Computed values

- monoclinic AlPd2Sn [P2_1/c]: CHGNet 0.3.0 (machine-learned potential) volume 17.9 Å³ per atom
- cubic antiperovskite Ca3GeO [Pm-3m], at 2 GPa: r2SCAN volume 20.4 Å³ per atom; vs experimental value: Ca3GeO (Pm-3m) at ambient pressure: volume 21.14 Å³/atom (diffraction)